First-principles data

r2SCAN+U predicts that Ni2As2O7 in P1 has a V/N of 11.5 Å3/atom. Measurements on it find a volume of 11.44 Å³/atom (295 K, diffraction). DFT (r2SCAN) predicts that MnRh2S4 in Fd-3m has a V/N of 17.9 Å3/atom. DFT (r2SCAN) predicts that La2MnN3 in Immm has a V/N of 15.2 Å3/atom. r2SCAN+U predicts that Ca3Fe2Si3O12 garnet has a V/N of 11.0 Å3/atom. Experiment gives Ca3Fe2Si3O12 (Ia-3d) a volume of 10.95 Å³/atom (200 K, diffraction). DFT (r2SCAN) gives BaSn2F6 in C2/c a V/N of 18.4 Å3/atom. DFT (r2SCAN) gives YZr5O12 in P1 a V/N of 11.8 Å3/atom. r2SCAN+rVV10 gives monoclinic Na2TiI6 in P2_1/c a V/N of 34.5 Å3/atom. DFT (r2SCAN) gives orthorhombic ScTaO4 in Pnc2 a V/N of 11.7 Å3/atom. DFT (r2SCAN) gives tetragonal GdZnAsO in P4/nmm a V/N of 17.6 Å3/atom. DFT (r2SCAN) predicts that rhombohedral CaAl2As2O7 in R32 has a V/N of 14.4 Å3/atom. DFT (r2SCAN) predicts that beta-BaZn2As2 in I4/mmm has a V/N of 23.1 Å3/atom. Measurements on BaZn2As2 (Pnma) find a volume of 23.19 Å³/atom (diffraction). r2SCAN+rVV10 gives tetragonal MgCdSn2P4 in I-4 a V/N of 25.0 Å3/atom. r2SCAN+rVV10 gives cubic FeZr6Cl15 in Im-3m a V/N of 24.0 Å3/atom. DFT (r2SCAN) gives LaF3 in P63/mmc a V/N of 13.8 Å3/atom. Measurements on it find a volume of 13.70 Å³/atom (diffraction). DFT (r2SCAN) gives cubic ScTiCoNi in F-43m a V/N of 14.5 Å3/atom. DFT (r2SCAN) gives triclinic NaTbP2S6 in P-1 a V/N of 22.8 Å3/atom. r2SCAN+rVV10 gives orthorhombic CaAl2Se4 in Cccm a V/N of 24.9 Å3/atom. r2SCAN+rVV10 predicts that monoclinic Ba2SiP2 in P2_1/c has a V/N of 28.9 Å3/atom. r2SCAN+rVV10 predicts that rhombohedral Ba4SrTe5 in R-3m has a V/N of 41.9 Å3/atom. r2SCAN+U predicts that orthorhombic CrMoO4 in Cmmm has a V/N of 10.6 Å3/atom. r2SCAN+rVV10 predicts that monoclinic BaSrSiS4 in P2_1/m has a V/N of 25.4 Å3/atom. r2SCAN+U gives monoclinic Y2MnCrO6 in P2_1/c a V/N of 11.1 Å3/atom. r2SCAN+rVV10 gives hexagonal NaBaP in P-62m a V/N of 28.1 Å3/atom. Experimentally, it has a volume of 28.37 Å³/atom (diffraction). r2SCAN+U predicts that monoclinic BaCoTeO5 in C2/c has a V/N of 14.5 Å3/atom. DFT (r2SCAN) predicts that tetragonal Sc2O in I4_1/amd has a V/N of 15.5 Å3/atom. DFT (r2SCAN) gives cubic NaPd3O4 in Pm-3n a V/N of 11.4 Å3/atom. DFT (r2SCAN) predicts that CuMg2GaSe4 in I-42m has a V/N of 24.0 Å3/atom. r2SCAN+rVV10 predicts that monoclinic BiIn2GaS6 in P2_1/m has a V/N of 23.3 Å3/atom. DFT (r2SCAN) gives tetragonal SrAg2O4 in I4_1/a a V/N of 13.8 Å3/atom. DFT (r2SCAN) predicts that BaZr(PO4)2 in P-3m1 has a V/N of 15.2 Å3/atom. DFT (r2SCAN) gives rhombohedral GdCuO3 in R-3c a V/N of 10.8 Å3/atom. DFT (r2SCAN) predicts that orthorhombic Sr2Cu2O5 in Pbam has a V/N of 12.3 Å3/atom.